Computed values

hexagonal SbMnO₃ (P6₃/mmc); SevenNet-l3i5 (machine-learned potential); bulk modulus K 136 GPa
tetragonal Cs₂AgAsBr₆ (P4/mmm); PBEsol; electronic density of states near the Fermi level (within about 0.2 eV) 0.134 states/eV per atom
cubic Fe₃Al (Fm3̄m), at p = 12 GPa; revTPSS; total magnetic moment per atom 1.4 μ_B/atom; vs lab value: Fe3Al (Fm-3m) at ambient pressure: saturation moment per atom = 1.3 μB
tetragonal CaPbTi₂O₆ (P4mm); SevenNet-l3i5+D3(BJ) (machine-learned potential); formation energy per atom -2.8 eV per atom
CsCl-type CsI (Pm3̄m); PBE; atomic volume 48 Å³ per atom; vs lab value: volume = 47.62 Å³/atom (diffraction)
trigonal NbMoSe₃Te (P3m1); MACE-MPA-0 (machine-learned potential) (remark: doubtful: it includes the strain energy of another functional's geometry); formation energy per atom -0.7 eV per atom
Ir3Pt (Pm-3m); rVV10; electronic density of states near the Fermi level (within about 0.2 eV) 1.430 states/eV per atom; VRH shear modulus G 152.3 GPa; E_VRH 389.2 GPa; elastic constant C11 453.6 GPa; elastic constant C12 211.8 GPa; elastic constant C44 177.7 GPa
orthorhombic Nb₂O₅ (Pmm2), +4.5% (001) biaxial strain; LDA; conduction-band effective mass 0.53 mₑ; vs lab value: unstrained Nb2O5 (phase not stated): electron mass = 3 m_e (density-of-states)
orthorhombic TaMo₃C₄ (Cmmm); vdW-DF-cx; electronic density of states near the Fermi level (within about 0.2 eV) 0.553 states/eV per atom
tetragonal TaO₂Cl (P4/mmm); PBEsol; theoretical bandgap 1.0 eV
monoclinic ZrGeSiO₆ (P2); PBE (remark: doubtful); hole effective mass (harmonic mean over directions) 2.696 mₑ
orthorhombic Mn₂Fe₃Ni₇ (Fmmm), -1% (001) biaxial strain; PBEsol; total magnetic moment per atom 1.4 μ_B/atom
WMo (Pmm2), +1.2% uniaxial strain along [010]; PBEsol; electronic density of states near the Fermi level (within about 0.2 eV) 0.542 states/eV per atom; tension-positive uniaxial stress 4.010 GPa
tetragonal HgCuAs (P4/nmm); PBE; electronic density of states near the Fermi level (within about 0.2 eV) 0.346 states/eV per atom
monoclinic BaSrGa₈ (C2/m); PBE; shortest Ba nearest-neighbour distance 3.499 Å; maximum first-shell Ba–neighbour separation r_max 3.572 Å
trigonal SnGeSi (P3m1); optB88-vdW; theoretical bandgap 0.0 eV